GGA-PBEsol run on monoclinic AgCu₇O₄ (space group P2/m), ε_biax = -0.75% in the (010) plane finished: longest distance from Cu to its first shell of neighbours = 1.845 Å, strain normal to the (010) plane = 1.361 %
PBE+U run on cubic strontium titanate (space group Pm3̄m), ε_biax = +2.4% in the (001) plane finished: volume = 12.9 Å³ per atom; vs experiment: unstrained SrTiO3 (Pm-3m): volume = 11.85 Å³/atom (diffraction)
vdW-DF run on tetragonal Nb₈Ni₂SiSn (space group P422) finished: density of states within about 0.4 eV of the Fermi level = 0.874 states/eV per atom
PBE+D3(BJ) run on AgHgAsS3 (space group Cc), -1% biaxial strain in the (001) plane (remark: doubtful) finished: hole mass (harmonic mean over directions) = 1.093 m_e